DFT results

When V$_3$Co [No. 223] is calculated with SevenNet-0 (machine-learned potential), the cell volume per atom is 12.5 Å^3/atom.
When unstrained NaCl (Fm-3m) is measured, the volume is 22.42 Å³/atom (295 K, diffraction). We ran r²SCAN on rock-salt NaCl [Fm-3m] (-1.5% biaxial strain in the (001) plane) and found that its cell volume per atom is 21.4 Å^3/atom.